Formula, Symmetry, Case, expt., Method, Remark, Maximum zone-center phonon frequency (no LO-TO splitting) [cm⁻¹]
Y4Rh3Pd, P4/mmm, -, -, DFT-PBEsol, without LO-TO splitting, 205
In3Ga3AlAs7, R3m, -, -, SevenNet-l3i5 (machine-learned potential), without LO-TO splitting, 335
O1-NiO2, P-3m1, -, -, DFT (LDA), doubtful: it relaxed to a cell whose proportions differ from the given one's by over 8%; without LO-TO splitting, 667
MoC, Cmcm, same cell size and shape as MoB, -, DFT-HSE06, without LO-TO splitting, 652
ZrPtNi4, F-43m, pressure: 5 GPa, -, MACE-MPA-0 (machine-learned potential), without LO-TO splitting, 338
ordered Ta1.5Nb0.5W, P4/mmm, -, -, SevenNet-l3i5 (machine-learned potential), without LO-TO splitting, 188
Au3GeBi2, I4/mmm, -, -, SevenNet-0 (machine-learned potential), doubtful: it relaxed to a cell whose proportions differ from the given one's by over 8%; without LO-TO splitting, 200
LaRu2Si2N, I4/mmm, +1.5% [110] uniaxial strain, -, DFT-HSE06, without LO-TO splitting, 990
RbKPtH2, R3m, -, -, DFT-r2SCAN, without LO-TO splitting, 2047
alpha-quartz SiO2, -, "[1-100], [0001] shear strain component = +2.25%", "unstrained SiO2 (P3221): highest zone-centre phonon 1157 cm⁻¹ (1.5 K, infrared reflectivity fit)", rigid-ion Morse (force field), without LO-TO splitting, 1059
Zr3S2Se4, P-3m1, under biaxial strain of +1% in the (0001) plane, -, rVV10, without LO-TO splitting, 298
Cs2SnI3Br, I4mm, -, -, DFT-PBEsol, without LO-TO splitting, 121
CuAlSnSe4, I-4, -1% biaxial strain in the (001) plane, -, DFT-PBEsol, without LO-TO splitting, 352
LiAlI4, I-4, under biaxial strain of -1.5% in the (100) plane, -, Hartree-Fock+SOC, without LO-TO splitting, 340
Ti3Zn2In, P4/mmm, -, -, DFT-r2SCAN, without LO-TO splitting, 244
BaZnOPo, P63mc, -, -, DFT-PBEsol, without LO-TO splitting, 554